Simulation summary

1. strontium titanium niobium oxide (Sr2TiNbO6) (P4/mmm), +0.8% uniaxial strain along [110]: r2SCAN meta-GGA density of states within about 0.2 eV of the Fermi level 0.199 states/eV per atom, energy relative to the unstrained cell 0.565 meV/atom, uniaxial stress, positive in tension 2.020 GPa
2. cubic CsSnBr3 (Pm-3m): GGA-PBE calculated smallest direct gap 0.658 eV
3. TiCrC2 (P4/mmm): GGA-PBEsol density of states within about 0.4 eV of the Fermi level 0.668 states/eV per atom, spin polarisation near the Fermi level 40.26 %, largest spin moment on one atom 1.276 μB
4. SnSi5C6 (P3m1), -4.5% uniaxial strain along [0001], other dimensions held: r2SCAN+D3(BJ)-ATM energy relative to the unstrained cell 39.98 meV/atom, uniaxial stress, positive in tension -26.28 GPa
5. scandium aluminum nitride (Sc3AlN4) (R-3m): r2SCAN meta-GGA calculated band gap 0.62 eV
6. Pb4CI4 (I4/mmm), on the lattice of Ca4CI4: r2SCAN meta-GGA density of states within about 0.2 eV of the Fermi level 0.283 states/eV per atom
7. γ-GaSe, +2% biaxial strain in the (0001) plane: DFT-LDA calculated smallest direct gap 0.281 eV; vs lab value: unstrained GaSe (R3m): band gap = 2.0 eV
8. cadmium zinc oxide (CdZn3O4) (Amm2), +1% biaxial strain in the (001) plane: PET-OMAD-S (machine-learned potential) energy relative to the unstrained cell 0.651 meV/atom, mean in-plane stress, positive in tension 0.806 GPa
9. sodium iron oxide (Na4FeO3) (Cc): revTPSS largest spin moment on one atom 3.359 μB
10. Mn-Fe-Co compound MnFe2Co (Pmmm), -2.25% uniaxial strain along [100], other dimensions held: GGA-PBE mean distance to the nearest neighbour 2.433 Å, shortest distance from Mn to its first shell of neighbours 2.433 Å, longest distance from Mn to its first shell of neighbours 2.439 Å
11. gallium aluminum phosphide (GaAl6P7) (R3m): PBE+D3(BJ) (remark: doubtful: it includes the strain energy of another functional's geometry) formation energy -0.56 eV/atom
12. beta-Y2Si2O7, -2% biaxial strain in the (100) plane: r2SCAN meta-GGA lattice constant a 6.970 Å, lattice constant b 8.814 Å, lattice constant c 4.641 Å, density 4.101 g/cm³, mean distance to the nearest neighbour 1.734 Å, shortest distance from O to its first shell of neighbours 1.615 Å; vs lab value: Y2Si2O7 (C2/m): a = 6.873, b = 8.97, c = 4.718 Å (298 K, on the paper's own axes); unstrained Y2Si2O7 (β, C2/m): density = 4.02 g/cm³ (theoretical (X-ray) density)